Calculations on Li2SnO3 (lithium stannate) (space group Cmmm) with rigid-ion Morse (force field) yield a cell volume per atom of 10.4 Å^3/atom.

With r²SCAN, we obtain for NbPt3W2 (space group P4/mmm) a cell volume per atom of 15.6 Å^3/atom.

Calculations on eta-AuSn4 (space group Ccce) (-0.8% biaxial strain parallel to (010)) with r2SCAN+SOC yield a cell volume per atom of 25.2 Å^3/atom. Measurements on unstrained AuSn4 (Aea2) find a volume of 24.84 Å³/atom (diffraction).

With MS2, we obtain for HgLaYZn (space group F-43m) a cell volume per atom of 25.9 Å^3/atom.

With HSE, we obtain for MgPb2Sn2S5 (space group R3m) a cell volume per atom of 24.0 Å^3/atom.

With rigid-ion Morse (force field), we obtain for MgZnTiSnO6 (space group R3) a cell volume per atom of 10.9 Å^3/atom.

With SG4, we obtain for Nb6PtRh (space group Pm-3) a cell volume per atom of 16.7 Å^3/atom.

With GGA-PBEsol, we obtain for YBiV2O8 (space group I-4m2) a cell volume per atom of 13.7 Å^3/atom.